Simulation summary

Formula  Symmetry  System  Method  Remark  Result  experiment
GeSi3  R3m  neutral F interstitial, 32-atom cell  PBEsol  -  largest shift of a host atom 0.311 Å  -
ordered InAs0.25P0.75  P-43m  -  r2SCAN  -  formation energy -0.38 eV per atom  -
ordered In0.5Ga0.5Se  P6_3mc  two-dimensional (2D) nanosheet, 1L  LDA  -  cleavage energy 0.16 J/m²  -
Si2C (disilicon carbide)  C222_1  -  r2SCAN  -  density of states within about 0.4 eV of the Fermi level 0.048 states/eV per atom  -
CoSbS (cobalt antimony sulfide)  P2_13  neutral antimony-on-cobalt antisite, 24 atoms per supercell  PBEsol  -  calculated gap between filled and empty levels 0.091 eV  -
LaIrGe3  I4mm  neutral iridium-on-germanium antisite (4-fold site), 25-atom cell, chemical potentials of the pure elements  PET-MAD-S 1.6 (machine-learned potential)  -  formation energy 1.05 eV  -
Ir2Al9(001)  P2_1/c  t_film = 4.4 Å  PBE  -  density of states within about 0.2 eV of the Fermi level 0.504 states/eV per atom  -
hexagonal diamond silicon(11-20)  P6_3/mmc  H-capped slab of thickness 7.7 Å  PBEsol  -  electron affinity 3.30 eV  -
CdCl2 (cadmium chloride)  R-3m  two-dimensional (2D) nanosheet, N = 2 layers  PBE+D3(BJ)  doubtful  hole mass (harmonic mean over directions) 1.157 m_e  -
SrRuO3  I4/mcm  -  r2SCAN  -  density of states within about 0.4 eV of the Fermi level 0.281 states/eV per atom; spin polarisation near the Fermi level -75.36 %; largest spin moment on one atom 1.114 μB  SrRuO3 (Pnma): ordered moment = 1.4 μB (for Ru, at a low temperature, by neutron diffraction, on a powder)
wurtzite zinc telluride  P6_3mc  neutral vacant zinc site, supercell size: 36 atoms, chemical potential limit: Zn-rich  PBE+D3  doubtful: it includes the strain energy of another functional's geometry  formation energy 1.89 eV  -
HfSSe  -  two-dimensional (2D) nanosheet  PBEsol  -  calculated band gap 0.82 eV  -
CdAlGaS4  I-4  -  PET-OMAD-S (machine-learned potential)  -  shear modulus (Hill average) 23.22 GPa; Young's modulus (Hill average) 58.62 GPa; elastic constant C11 62.90 GPa; elastic constant C12 29.04 GPa; elastic constant C13 32.77 GPa; elastic constant C33 55.23 GPa  -
NaLiBaSrH6  I-4m2  -  r2SCAN+D3(BJ)  doubtful: it includes the strain energy of another functional's geometry  energy of mixing from NaLiBa2H6 and NaLiSr2H6 in the Fm-3m structure 5.129 meV/atom  -
rhombohedral barium titanate  -  substitutional nitrogen impurity at the oxygen site, 1/21 substitution  r2SCAN  -  substitution energy 5.19 eV  -
Bi4Se3SI4  Pm  -  PET-MAD-S 1.6 (machine-learned potential)  -  shear modulus (Hill average) 6.26 GPa; Young's modulus (Hill average) 16.22 GPa; highest zone-centre vibration of the computed cell 285.6 cm⁻¹; Poisson's ratio (Hill average) 0.295; longitudinal speed of sound in a polycrystal 1.822 km/s; transverse speed of sound in a polycrystal 0.983 km/s  -